Q: What does PET-OMat-S (machine-learned potential) give for CdPbSeTe in R3m, #160?
A: The atomic volume is 29.3 A^3/atom.

Q: What does PBE+D3(BJ) give for Sb$_{2}$Se$_{3}$ in Pnma, #62 (+3% uniaxial strain parallel to [010])?
A: The directional harmonic mean hole mass ⟨1/m$_{h}$*⟩⁻¹ is 0.385 m0, the energy difference ΔE with respect to the unstrained lattice is 4.457 meV/atom and the uniaxial normal stress (compression negative) is 1.794 GPa.

Task: estimate the GGA-PBE result for BiTaS4 in Cmmm.
Answer: mass density 5.747 g/cm3, mean nearest-neighbour distance 2.497 Å, length of lattice vector a 8.864 Å, unit-cell parameter b 9.034 Å, cell length c 3.740 Å and mean distance between the S site and its first-shell neighbors 2.461 Å

As measured, GaP (F-43m) has a volume of 20.24 Å³/atom (diffraction).
Task: estimate the GGA-PBEsol result for the gallium phosphide GaP.
Answer: atomic volume 20.1 A^3/atom